r²SCAN predicts that a Se_N center (site 2 of 3) in rhombohedral LaY4N5 in R-3m (1 of 15 replaced) has a ΔE_sub of 0.56 eV.
r²SCAN gives Zr4S5O3 in Pm a heat of formation of -2.34 eV atom⁻¹.
BLYP gives the (10-10) facet of wurtzite aluminum phosphide (film thickness 6.7 Å) a computed smallest direct gap of 2.255 eV. Experimentally, bulk AlP (F-43m) has a smallest direct gap of 3.56 eV (300 K).
revPBE predicts that tetragonal Zn2SO in P4/mmm (remark: doubtful: the gap is so narrow that the bands may be inverted) has a directionally averaged hole effective mass (harmonic mean) of 0.481 m0.
PBEsol gives the (10-10) facet of rhombohedral TiTaC2 in R-3m (film thickness 4.5 Å) a vacuum work function of 4.36 eV.
HSE06@PBE predicts that the (11-20) facet of trigonal PbCdSSe in P3m1 (film thickness 4.1 Å) has a conduction band minimum below the vacuum level of 4.14 eV.
PBE gives the (100) facet of orthorhombic Cd3SSe2 in Imm2 (film thickness 6.5 Å) an E_vac − E_VBM of 5.73 eV.
PBE gives the (001) facet of tetragonal rutile vanadium dioxide (film thickness 5.7 Å) a γ_surf of 0.95 J/m2.
B3LYP gives marcasite-type ruthenium diantimonide in Pnnm (-2.4% biaxial strain in the (001) plane) a computed largest eigenvalue gap in the neighborhood of the Fermi level of 0.832 eV and a computed energy of the lowest unoccupied state relative to the highest occupied state of 0.832 eV. When unstrained RuSb2 (marcasite, Pnnm) is measured, the band gap is 0.29 eV (single crystal, electrical resistivity).
LDA gives the (001) facet of orthorhombic palladium monogermanide (film thickness 12.4 Å) (remark: doubtful) a DOS within ~0.2 eV of EF of 0.408 states/eV per atom.
revTPSS gives cubic IrAl3 in Pm-3m a DOS within ~0.4 eV of EF of 0.284 states/eV per atom.
LAK predicts that the (001) facet of beta-TaNO in P21/c (film thickness 10.1 Å) has an E_vac − E_VBM of 7.18 eV.
HSE06@PBE predicts that the (001) facet of α-PbO2-type tin dioxide in Pbcn (film thickness 5.3 Å) has a computed band-gap energy of 2.39 eV. In experiments on SnO2 (Pbcn), the band gap is 3.74 eV (film, optical transmission).
PBE gives the (010) facet of orthorhombic ordered NbAs0.5P0.5 in Imm2 (film thickness 6.9 Å) a vacuum work function of 4.61 eV.
PBE+D3(BJ) gives a neutral Se interstitial in trigonal Se in P3221 (27-atom cell, from the pure elements) (remark: doubtful) a ΔEf of 2.20 eV.
HSE06@PBE predicts that the (11-20) facet of ferroelectric lithium niobate in R3c (film thickness 7.6 Å) has a computed smallest direct gap of 4.645 eV. Measurements on bulk LiNbO3 (R3c) find a smallest direct gap of 4.0 eV (single crystal, 298 K, direct transition).